Computed values

Calculations on Fe6ZnGe [P4/mmm, no. 123] with BEEF-vdW yield a density of states within about 0.2 eV of the Fermi level of 0.475 states/eV per atom, a spin polarisation near the Fermi level of -48.07 % and a largest spin moment on one atom of 2.498 μB.

With PBEsol+SOC, we obtain for La2Rh6BC [Fm-3m] a density of states within about 0.2 eV of the Fermi level of 0.536 states/eV per atom.

With r²SCAN, we obtain for LaAuGe [P-6m2] a volume of 24 Å³/atom. Experimentally, LaAuGe (P63mc) has a volume of 23.45 Å³/atom (diffraction).

With HISS, we obtain for SnSi4Ge2C [Cm, no. 8] (-1.5% equibiaxial strain in (001)) (remark: doubtful) an energy relative to the unstrained cell of 6.088 meV/atom.